Computed values

RbAuC2 (P4/mmm) by HSE06 hybrid DFT → calculated bandgap 3.00 eV
CuSe2 (P6_3/mmc, hexagonal) by HSE06 hybrid DFT → mean atomic volume 20.9 Å³/atom [experiment: CuSe2 (Pnnm): volume 19.43 Å³/atom (diffraction)]
B5P2AsSb2 (C2, monoclinic) by DFT (PBEsol) → B_0 135 GPa
Ti2InP (P6_3/mmc, hexagonal) by DFT (PBEsol) → D(E) averaged from about 0.2 eV below to about 0.2 eV above E_F 0.452 states/eV per atom
SrBi2ZrO6 (R3, rhombohedral), under an applied pressure of 4 GPa by r2SCAN meta-GGA → static dielectric constant κ 35.5
CsSnBr3 (I4/mcm, tetragonal) by MACE-MPA-0 (machine-learned potential) (remark: without LO-TO splitting) → highest Γ-point phonon frequency 166 cm⁻¹
AuIn (I4_1/amd, tetragonal) by HISS → D(E) averaged from about 0.2 eV below to about 0.2 eV above E_F 0.302 states/eV per atom
Cu5SnSi (P4/mmm, tetragonal) by r2SCAN meta-GGA → E_f 0.03 eV atom⁻¹
Li2MgSnS4 (P2/m, monoclinic) by DFT (PBEsol) (remark: doubtful) → hole effective mass m_h* harmonically averaged over directions 0.759 m_0
RhCu2In (P4/mmm), +2.4% uniaxial strain along [001] by DFT (PBEsol) → D(E) averaged from about 0.2 eV below to about 0.2 eV above E_F 0.229 states/eV per atom, mean magnitude of the group velocity on the Fermi surface 6.920 10⁵ m/s, strain energy 3.398 meV atom⁻¹, uniaxial stress σ (positive in tension) 3.339 GPa
Cs2MgH4 (I4/mmm), +2.4% biaxial strain in the (100) plane, other dimensions held by HSE06 hybrid DFT → calculated bandgap 3.88 eV
CaHfPt2 (P4/mmm) by DFT-LDA → D(E) averaged from about 0.2 eV below to about 0.2 eV above E_F 0.539 states/eV per atom, mean magnitude of the group velocity on the Fermi surface 5.544 10⁵ m/s